When HfS2 (P-3m1) is measured, the band gap is 2.0 eV (1T layered). Within DFT-r2SCAN, 1T-hafnium(IV) sulfide (space group P3̄m1, trigonal) is found to have a calculated band gap of 1.16 eV.
When Al2O3 (phase not stated) is measured, the electron affinity is 1.92 eV. The (010) face of orthorhombic Al₂O₃ (aluminum(III) oxide) (space group Pnnm, orthorhombic) (film thickness 19.4 Å) was studied in DFT-PBEsol, where its EA equals 4.28 eV.
When NaAlSi2O6 (C2/c) is measured, the formation enthalpy is -3025.1 kJ/mol, or -3.1353 eV/atom (jadeite, 298 K, assessed for consistency with phase equilibria). Within MACE-MPA-0 (machine-learned potential), NaAlSi₂O₆ jadeite is found to have an E_f of -2.90 eV/atom.
An isolated sheet of SnCuO₂ was studied in DFT-PBE (remark: doubtful), where its electronic DOS in a window of about ±0.4 eV centered on the Fermi energy equals 0.328 states/eV per atom.